Simulation summary

With PBEsol, we obtain for Zr3Ni3Sb4 (I-43d, cubic) a frequency of the lowest Γ-point optical mode (negative values denote imaginary frequencies) of 91.16 cm⁻¹.
With vdW-DF-cx, we obtain for Mg4SSe3 (Pm) (-3.6% uniaxial strain along [001], other dimensions held) an E_strain of 7.570 meV atom⁻¹ and a uniaxial normal stress (compression negative) of -2.586 GPa.
Calculations on Li2O (Pn-3m) with RPBE yield a volume of 13 Å³ per atom. When Li2O (Fm-3m) is measured, the volume is 8.22 Å³/atom (diffraction).
With PBEsol, we obtain for SnSi11 (C222, orthorhombic) (+1.5% (001) biaxial strain, out-of-plane dimension fixed) (remark: doubtful) an E_strain of 5.735 meV atom⁻¹.
With r²SCAN+rVV10, we obtain for Sn2WMoSe8 (Imm2) an a of 3.532 angstrom, a cell length b of 25.71 angstrom, a lattice parameter c of 6.126 angstrom, a mass density of 6.860 g/cc, a mean nearest-neighbour distance of 2.632 angstrom and a minimum first-shell distance around Mo of 2.589 angstrom.
Calculations on Sc2InGaO6 (P-3m1, trigonal) with MACE-MPA-0+D3(BJ) (machine-learned potential) yield an elastic modulus C44 of 65.58 GPa.
Calculations on TiO2 (titanium dioxide) (P3_121, trigonal) (uniaxial strain ε = +0.8% along [1-100]) with PBEsol yield a volume of 20 Å³ per atom. Experimentally, unstrained TiO2 (P42/mnm) has a volume of 10.38 Å³/atom (diffraction).
Calculations on Ag4PdCuSn2 (Pm, monoclinic) with vdW-DF-C09 (remark: doubtful: it includes the strain energy of another functional's geometry) yield a ΔE_f of -0.1 eV/atom.